PBE gives fluorite-type lanthanum dihydride a bulk modulus of 68 GPa. In experiments on it, the bulk modulus is 66.7 GPa (at room temperature, by high-pressure x-ray diffraction).